DFT results

| Crystal | Space group | Case | Method | Result | expt. |
|---|---|---|---|---|---|
| Mg2RhCu3 | R-3m | (20-25) surface | r2SCAN+rVV10 | vacuum work function 3.95 eV | - |
| FeAl31Bi16Sb16 | C2 | - | r2SCAN+rVV10 | D_calc 5.28 g/cm^3; formation energy with respect to competing phases 57 meV/atom; cohesive energy E_c 3.30 eV per atom | - |
| WTe4Cl6 | C2/c | - | r2SCAN+rVV10 | average volume per atom 29.8 Å^3/atom | volume = 29.82 Å³/atom (diffraction) |
| Ca2Co3O8 | C2/m | - | r2SCAN meta-GGA | computed min. direct gap 0.35 eV | - |
| Sc4TiN5 | I4/mmm | - | r2SCAN meta-GGA | surface energy γ of the lowest-energy face in its most stable termination at the nitrogen-rich limit 1.36 J/m^2 | - |
| Pd3PtAl3Si | R3 | (11-20) surface | r2SCAN meta-GGA | γ_surf 1.60 J/m^2 | - |
| CsI5 | Cmcm | (001) surface | r2SCAN+rVV10 | γ_surf 0.14 J/m^2 | - |
| CuPt2Se4 | Fd-3m | - | r2SCAN+rVV10 | shear modulus 28 GPa; E 78 GPa | - |
| Hf2Co3Ni4 | C2/m | - | r2SCAN meta-GGA | shear modulus 82 GPa; E 216 GPa | - |
| LaPdIn4 | Cmcm | (112) surface | RPBE | γ_surf 0.56 J/m^2 | - |
| alpha-BaZn2P2 | - | gap: HSE06, wavelength: 589, thickness: 500 | r2SCAN meta-GGA | computed Kane parameter E_p for the transition across the lowest direct bandgap 0.00 eV | - |
| TbFeSi2 | P21/m | (111) surface | r2SCAN meta-GGA | vacuum work function 4.11 eV | - |